| formula | space group | case | lab value | theory | remark | result |
|---|---|---|---|---|---|---|
| Hf2Zr2N3 | Cm | C-for-N substitution (site 3 of 6), on 1 of 18 sublattice sites | - | DFT-r2SCAN | doubtful: this method may have relaxed the cell to another structure than the given one | density of states within about 0.4 eV of the Fermi energy 0.419 states/eV per atom |
| Zr3N2 | R-3c | - | - | DFT-r2SCAN | - | density of states within about 0.4 eV of the Fermi energy 0.474 states/eV per atom |
| Ni2Zr2Ge3 | P2_1/m | - | - | DFT-r2SCAN | - | density of states within about 0.4 eV of the Fermi energy 0.447 states/eV per atom |
| inverse trirutile WV2O6 | - | - | ordered moment 0.9 μB (for V, neutron powder diffraction) | OFR2 | - | density of states within about 0.4 eV of the Fermi energy 0.430 states/eV per atom; spin polarisation near the Fermi level 93.20 %; largest single-site spin moment (m_max) 1.721 Bohr magnetons |
| Zr2RuGa8 | P4/mmm | Sn-for-Ga substitution (site 2 of 3), on 1 of 32 sublattice sites | - | r2SCAN+SOC | - | density of states within about 0.4 eV of the Fermi energy 0.358 states/eV per atom |
| Zr2W2C3 | R-3m | - | - | DFT-r2SCAN | - | density of states within about 0.4 eV of the Fermi energy 0.299 states/eV per atom |
| TiTaAlC | P-6m2 | B-for-C substitution, on 1 of 8 sublattice sites | - | DFT-r2SCAN | - | density of states within about 0.4 eV of the Fermi energy 0.310 states/eV per atom |
| B2 RuAl | Pm-3m | - | - | DFT-PBEsol | - | density of states within about 0.4 eV of the Fermi energy 0.760 states/eV per atom |
| Y2RuNi3Ga4 | P-4m2 | - | - | DFT-HSE06 | - | density of states within about 0.4 eV of the Fermi energy 0.406 states/eV per atom |
| Ti2InS | R3m | O-for-S substitution, on 1 of 7 sublattice sites | - | DFT-HSE06 | - | density of states within about 0.4 eV of the Fermi energy 0.489 states/eV per atom |
| WCr4Al | F-43m | neutral antisite W on the Cr sublattice, supercell of 24 atoms | - | DFT-PBEsol | - | density of states within about 0.4 eV of the Fermi energy 0.674 states/eV per atom |
| Y2Pd3AgAl4 | P-4m2 | neutral Pd vacancy (4-fold site), supercell of 30 atoms | - | LAK | - | density of states within about 0.4 eV of the Fermi energy 0.571 states/eV per atom |